Computed values

Within r2SCAN meta-GGA, Cd2K2SSe2 (C2/m, #12) is found to have a mean K-site bond distance (CN = 2) of 3.121 Å.

Within DFT (PBEsol), BeZnS2 (Pmn21) (remark: doubtful) is found to have a mh* (harmonic average over directions) of 0.712 m0.

Within r2SCAN meta-GGA, InZn2LiO4 (I-42m, #121) is found to have a calculated density of 5.362 g cm⁻³, a ⟨dNN⟩ of 1.987 Å, a cell length a of 4.571 Å, a unit-cell parameter c of 9.385 Å and a mean In-site bond distance (CN = 4) of 2.062 Å.

Within vdW-DF2, CoMo (P4/mmm, #123) (with the lattice vectors of MoIr) is found to have a net spin moment of 0.00 μ_B/atom.

V5NbHf2S12 (P1, #1) ((001) biaxial strain, ε = +3.6%) was studied in r2SCAN meta-GGA, where its E_strained − E_unstrained equals 18.75 meV per atom and its mean biaxial stress (tension positive) equals 3.804 GPa.

Sc2InAlN4 (P3m1) (at 8 GPa) was studied in r2SCAN meta-GGA, where its ΔV/V0 equals -9.257 %.

GaInMn6C2 (Fm-3m, #225) was studied in DFT (PBEsol), where its calculated energy band gap equals 0.00 eV.

Within PET-MAD-S 1.6 (machine-learned potential), SnCdCu2S2Se2 (Fmm2, #42) (remark: without LO-TO splitting) is found to have a top zone-centre optical mode of 301 cm⁻¹.

ilmenite-type magnesium metagermanate (R-3, #148) was studied in PET-OMat-S (machine-learned potential), where its average volume per atom equals 10.1 Å³ per atom. As measured, it has a volume of 9.67 Å³/atom (diffraction).

Within MACE-MPA-0 (machine-learned potential), Ni2CuY6Mg3 (Cmmm, #65) is found to have a bulk modulus B of 51 GPa.

ScCd2Ge (P4/mmm, #123) (with the lattice vectors of Mg2ScGe) was studied in HSE06 hybrid DFT, where its DOS within ~0.2 eV of EF equals 0.265 states/eV per atom.

Within r2SCAN meta-GGA, Nb5C2N3 (P-6m2) is found to have an electrical resistivity at 300 K of 22.5 μΩ cm.

Within r2SCAN meta-GGA, BiNi2In2Sb (P-4m2, #115) is found to have an average volume per atom of 20.9 Å³ per atom.

Within PET-OMat-S (machine-learned potential), AgW5 (Cmmm, #65) is found to have a lowest zone-centre optic mode frequency (negative when imaginary) of 64.98 cm⁻¹.

Within DFT (PBEsol), CaTaIr2Al (I-4m2) is found to have a formation energy of -0.60 eV atom⁻¹.

Within r2SCAN meta-GGA, CdZnPt8Co2 (I4/mmm, #139) (P = 5 GPa) is found to have a net spin moment of 0.47 μ_B/atom.